In the lab, AgInS2 (Pna21) shows a band gap of 1.94 eV (powder, diffuse reflectance). At the r2SCAN meta-GGA level, AgInS2 in Pna21 shows a theoretical band gap of 0.97 eV. According to r2SCAN meta-GGA, a configurationally random alloy of MnxGa1−xNi (x = 0.5) in Pm-3m, cubic (remark: The cell didn't keep the structure that is given, since it was strained by 7%, so its values are those of a distorted form) has a formation energy from the elements of -0.34 eV per atom. At the DD-RSH-CAM level, an interstitial hydrogen atom in lanthanum disilicate (La2Si2O7) in C2/m, monoclinic shows a (1+/1-) charge transition level above the VBM of 5.50 eV and a (1+/1-) charge transition level below the CBM of 2.63 eV. According to r2SCAN+rVV10, a (001)-oriented InLa3Te2 surface in Immm, orthorhombic (LaTe termination above LaIn) has a directionally averaged tensile surface stress of 0.3 N/m.